DFT results

| Crystal | Symmetry | measured | Functional | Remark | Result |
|---|---|---|---|---|---|
| FeTiSiO5 | Cc | - | r2SCAN+U | - | maximum local magnetic moment 3.52 μB; saturation magnetisation μ_0M_s 0.00 T; energy of the lowest non-ferromagnetic order relative to the ferromagnetic state -8 meV per magnetic atom |
| RbBaGdH6 | P21 | - | r²SCAN | - | maximum local magnetic moment 6.86 μB; saturation magnetisation μ_0M_s 0.00 T; energy of the lowest non-ferromagnetic order relative to the ferromagnetic state -3 meV per magnetic atom |
| RbMnPdF6 | I-4m2 | - | r²SCAN | - | maximum local magnetic moment 3.16 μB; saturation magnetisation μ_0M_s 0.00 T; absolute DOS spin polarization at EF 0.0 %; energy of the lowest non-ferromagnetic order relative to the ferromagnetic state -122 meV per magnetic atom |
| CuO | I41/acd | CuO (C2/c): ordered moment = 0.65 μB (for Cu) | r²SCAN | - | maximum local magnetic moment 0.57 μB; saturation magnetisation μ_0M_s 0.00 T; energy of the lowest non-ferromagnetic order relative to the ferromagnetic state -99.8 meV per magnetic atom |
| trigonal SrRuOsO₆ | P312 | - | r²SCAN | - | maximum local magnetic moment 1.31 μB; saturation magnetisation μ_0M_s 0.00 T |
| orthorhombic KMn₂F₆ | Ima2 | - | r2SCAN+U | - | maximum local magnetic moment 4.13 μB; saturation magnetisation μ_0M_s 0.71 T; energy of the lowest non-ferromagnetic order relative to the ferromagnetic state 3.9 meV per magnetic atom |
| trigonal K₁₅Gd₂Bi₃ | P3̄m1 | - | r²SCAN | - | maximum local magnetic moment 7.07 μB; saturation magnetisation μ_0M_s 0.13 T; absolute DOS spin polarization at EF 1 % |
| orthorhombic TiCrBeB | Pmmn | - | r²SCAN | - | maximum local magnetic moment 1.63 μB; saturation magnetisation μ_0M_s 0.00 T; absolute DOS spin polarization at EF 0.0 %; energy of the lowest non-ferromagnetic order relative to the ferromagnetic state -89 meV per magnetic atom |
| orthorhombic VMnCoB₂ | Imm2 | - | r²SCAN | - | maximum local magnetic moment 2.56 μB; saturation magnetisation μ_0M_s 0.48 T; absolute DOS spin polarization at EF 44 %; energy of the lowest non-ferromagnetic order relative to the ferromagnetic state 79 meV per magnetic atom |
| monoclinic FeO | C2/c | FeO (Fm-3m): ordered moment = 4.03 μB (for Fe, for the composition Fe₀.₉₉O, at 8 K, by neutron diffraction, on a powder) | r2SCAN+U | - | maximum local magnetic moment 3.39 μB; saturation magnetisation μ_0M_s 0.00 T; energy of the lowest non-ferromagnetic order relative to the ferromagnetic state -54 meV per magnetic atom |
| KCuMn3S4 | Ima2 | - | GGA-PBE | - | maximum local magnetic moment 3.61 μB; saturation magnetisation μ_0M_s 0.00 T; energy of the lowest non-ferromagnetic order relative to the ferromagnetic state -606 meV per magnetic atom |
| KFe2S3 | Cmcm | - | r²SCAN | - | maximum local magnetic moment 3.54 μB; saturation magnetisation μ_0M_s 0.70 T |
| monoclinic La₂MgRuO₆ | P2₁/c | - | r²SCAN | - | maximum local magnetic moment 1.15 μB; saturation magnetisation μ_0M_s 0.19 T; energy of the lowest non-ferromagnetic order relative to the ferromagnetic state 5 meV per magnetic atom |
| rhombohedral Sc₅Mg | R3̄m | - | r²SCAN | - | maximum local magnetic moment 0.67 μB; saturation magnetisation μ_0M_s 0.33 T; absolute DOS spin polarization at EF 11 %; energy of the lowest non-ferromagnetic order relative to the ferromagnetic state 28 meV per magnetic atom |
| orthorhombic KCoF₄ | Pnma | - | r2SCAN+U | - | maximum local magnetic moment 3.09 μB; saturation magnetisation μ_0M_s 0.00 T; energy of the lowest non-ferromagnetic order relative to the ferromagnetic state -90 meV per magnetic atom |
| SrLaTiO4 | Cmcm | - | r²SCAN | - | maximum local magnetic moment 0.52 μB; saturation magnetisation μ_0M_s 0.00 T; absolute DOS spin polarization at EF 0.0 %; energy of the lowest non-ferromagnetic order relative to the ferromagnetic state -5.6 meV per magnetic atom |
| Sr2CrOsO6 | Fm-3m | Sr2CrOsO6 (R-3): ordered moment = 2.03 μB (for Cr, give or take 0.3, at 2 K, by neutron diffraction, on a powder); Sr2CrOsO6 (R-3): saturation moment per atom = 0.022 μB (polycrystal, 4.5 K, vibrating-sample magnetometry up to 35 T) | r2SCAN+U | - | maximum local magnetic moment 2.27 μB; saturation magnetisation μ_0M_s 0.00 T; energy of the lowest non-ferromagnetic order relative to the ferromagnetic state -284.3 meV per magnetic atom |
| FeI3 | P63/mcm | - | r2SCAN+rVV10 | - | maximum local magnetic moment 3.78 μB; saturation magnetisation μ_0M_s 0.00 T; energy of the lowest non-ferromagnetic order relative to the ferromagnetic state -41 meV per magnetic atom |
| monoclinic MnF₃ | C2/m | MnF3 (monoclinic, C2/c): ordered moment = 4 μB (for Mn, neutron diffraction) | PBE+U | - | maximum local magnetic moment 3.17 μB; saturation magnetisation μ_0M_s 0.00 T; energy of the lowest non-ferromagnetic order relative to the ferromagnetic state -12 meV per magnetic atom |
| trigonal TaMnCo₂ | P3m1 | - | r²SCAN | the magnetic order is undecided | maximum local magnetic moment 3.67 μB; saturation magnetisation μ_0M_s 1.13 T; absolute DOS spin polarization at EF 0.0 %; energy of the lowest non-ferromagnetic order relative to the ferromagnetic state 3 meV per magnetic atom |
| tetragonal Sr₄CaGaSi₂ | I4/mcm | - | r²SCAN | - | maximum local magnetic moment 0.48 μB; saturation magnetisation μ_0M_s 0.00 T; absolute DOS spin polarization at EF 0.0 %; energy of the lowest non-ferromagnetic order relative to the ferromagnetic state -3.3 meV per magnetic atom |
| SrCoGe2O6 | R-3 | - | r2SCAN+U | the magnetic order is undecided | maximum local magnetic moment 2.61 μB; saturation magnetisation μ_0M_s 0.26 T; energy of the lowest non-ferromagnetic order relative to the ferromagnetic state 0.0 meV per magnetic atom |
| orthorhombic Mn₃CoSi | Cmcm | - | r2SCAN+rVV10 | the magnetic order is undecided | maximum local magnetic moment 3.31 μB; saturation magnetisation μ_0M_s 0.36 T; absolute DOS spin polarization at EF 3 % |
| Mn2GeTe3 | R-3m | - | r2SCAN+rVV10 | - | maximum local magnetic moment 4.38 μB; saturation magnetisation μ_0M_s 0.00 T; energy of the lowest non-ferromagnetic order relative to the ferromagnetic state -91 meV per magnetic atom |
| tetragonal MnRu₂O₆ | P4₂/mnm | - | r2SCAN+U | - | maximum local magnetic moment 3.17 μB; saturation magnetisation μ_0M_s 0.00 T; absolute DOS spin polarization at EF 0.0 %; energy of the lowest non-ferromagnetic order relative to the ferromagnetic state -47 meV per magnetic atom |
| cubic K₂CoF₆ | Fm3̄m | - | r2SCAN+U | the magnetic order is undecided | maximum local magnetic moment 0.91 μB; saturation magnetisation μ_0M_s 0.09 T; energy of the lowest non-ferromagnetic order relative to the ferromagnetic state 0.0 meV per magnetic atom |
| Na2LiFeF6 | Fm-3m | - | r2SCAN+U | - | maximum local magnetic moment 4.07 μB; saturation magnetisation μ_0M_s 0.00 T; energy of the lowest non-ferromagnetic order relative to the ferromagnetic state -2 meV per magnetic atom |
| NaMo2O4 | P2/m | - | r2SCAN+U | - | maximum local magnetic moment 1.74 μB; saturation magnetisation μ_0M_s 0.00 T; energy of the lowest non-ferromagnetic order relative to the ferromagnetic state -58 meV per magnetic atom |
| trigonal NaNiF₄ | P312 | - | r2SCAN+U | - | maximum local magnetic moment 2.23 μB; saturation magnetisation μ_0M_s 0.26 T |
| orthorhombic Mn₅AlGe₂ | Cmcm | - | r²SCAN | - | maximum local magnetic moment 3.49 μB; saturation magnetisation μ_0M_s 1.59 T; absolute DOS spin polarization at EF 44 %; energy of the lowest non-ferromagnetic order relative to the ferromagnetic state 7 meV per magnetic atom |
| rhombohedral Ni₂O₃ | R3̄c | - | r2SCAN+U | - | maximum local magnetic moment 1.17 μB; saturation magnetisation μ_0M_s 0.51 T; absolute DOS spin polarization at EF 100 %; energy of the lowest non-ferromagnetic order relative to the ferromagnetic state 47.8 meV per magnetic atom |
| NiMn2F6 | P-31m | - | GGA-PBE | - | maximum local magnetic moment 4.13 μB; saturation magnetisation μ_0M_s 0.83 T; energy of the lowest non-ferromagnetic order relative to the ferromagnetic state -110 meV per magnetic atom |